lithium lead titanium oxide (Li₂PbTiO₄) [I-4m2] (under an applied pressure of 2 GPa) was studied in GGA-PBE, where its change in volume equals -1.746 %.
the Na-Sm-Co-Sn compound NaSmCo₆Sn₄ [Imm2] was studied in GGA-PBE, where its lattice constant a equals 8.095 Å, its lattice constant b equals 9.542 Å and its lattice constant c equals 5.530 Å.
A 2D slab of gallium selenide (GaSe) (-0.5% uniaxial strain along the shortest lattice vector) was studied in GGA-PBE, where its computed band gap equals 1.84 eV.
α-Pt₂Si (+2.4% equibiaxial strain in (110)) was studied in r²SCAN, where its computed band gap equals 0.00 eV.
Ni3Al [Fm-3m] was studied in MACE-MPA-0 (machine-learned potential) (remark: without LO-TO splitting), where its top optical phonon equals 301 cm-1.
Within GGA-PBE, pentlandite Co₉S₈ (+2.25% equibiaxial strain in (001), other strain components zero) (remark: doubtful) is found to have an energy relative to the unstrained cell of 11.83 meV/atom.
Within GGA-PBE, zirconium titanium nitride (ZrTi₂N₃) [I4/mmm] is found to have an energy of formation of -1.76 eV/atom.
lithium tin oxide (Li₈SnO₆) [P6₃cm] was studied in LDA, where its volume equals 9.3 Å³/atom. In experiments on Li8SnO6 (R-3), the volume is 8.77 Å³/atom (diffraction).
A 2D slab of titanium tin sulfide (TiSnS₄) (biaxial in-plane strain ε = +2%) was studied in GGA-PBE, where its energy relative to the unstrained cell equals 6.453 meV/atom and its mean in-plane stress, positive in tension equals 1.537 N/m.
Within LDA, a 2D slab of titanium sulfide (TiS₂) (lattice parameters set to HfS₂ values) is found to have an ionization energy of 6.33 eV.
Within mBJ, yttrium niobium oxide (YNbO₄) [Cmmm] is found to have a computed band gap of 3.08 eV. In the lab, YNbO4 (C2/c) shows a band gap of 4.4 eV (transmittance).
Within r²SCAN, tantalum chromium vanadium carbide (Ta₃CrVC₅) [R3m] is found to have a computed band gap of 0.00 eV.
Within LDA, lead zirconium hafnium oxide (Pb₃ZrHf₂O₉) [P4/mmm] (under an applied pressure of 5 GPa) is found to have a change in volume of -2.455 %.
ordered MoSe₀.₅Te₁.₅ [P-3m1] (20% unlike-species pairs, P-3m1 ordering) was studied in LDA, where its bulk modulus equals 47 GPa.
GeSn₃S₅Se₃ [Pm] (+0.8% equibiaxial strain in (001)) was studied in r²SCAN (remark: doubtful: the k-points may have missed a band edge, or a crossing of bands), where its hole mass (harmonic mean over directions) equals 0.687 m_e.
Within PET-MAD-S 1.6 (machine-learned potential), TiSiO₄ [Cmmm] is found to have a volume of 9.1 Å³/atom.
scandium indium yttrium nitride (Sc₂InYN₄) [P2/m] was studied in PET-MAD-S 1.6 (machine-learned potential), where its bulk modulus equals 176 GPa.
Within GGA-PBE, the Mg-Li-Pb compound Mg₁₀LiPb [P-62m] is found to have a volume of 23.2 Å³/atom.
Within PET-OMat-S (machine-learned potential), Y2NiSi3 [P-6m2] is found to have a shear modulus (Hill average) of 44.43 GPa, a Young's modulus (Hill average) of 115.1 GPa, an elastic constant C11 of 162.0 GPa, an elastic constant C12 of 98.42 GPa, an elastic constant C13 of 55.97 GPa and an elastic constant C33 of 123.1 GPa.
Within SevenNet-l3i5 (machine-learned potential), CdIn₂GeO₆ [P-6m2] is found to have a lowest optical phonon at the zone centre (negative if imaginary) of -145.0 cm⁻¹.
A 2D slab of W₂Mo₂S₅Se₃ (+2.4% in-plane uniaxial strain perpendicular to the shortest lattice vector) was studied in GGA-PBEsol, where its energy relative to the unstrained cell equals 6.406 meV/atom and its uniaxial stress, positive in tension equals 2.940 N/m.
Within GGA-PBE, lead strontium hafnium oxide (PbSrHf₂O₆) [Amm2] is found to have a density of 8.541 g/cm³, a mean distance to the nearest neighbour of 2.146 Å, a lattice constant a of 8.314 Å, a lattice constant b of 5.868 Å, a lattice constant c of 5.959 Å and a mean distance from the Pb site to its 12 nearest neighbours of 2.992 Å.
yttrium aluminum gallium nitride (YAlGa₂N₄) [I-4] was studied in GGA-PBEsol, where its computed band gap equals 2.02 eV.
yttrium scandium gallium nitride (YSc₂GaN₄) [C2/m] was studied in GGA-PBE (remark: doubtful: it includes the strain energy of another functional's geometry), where its energy of formation equals -1.27 eV/atom.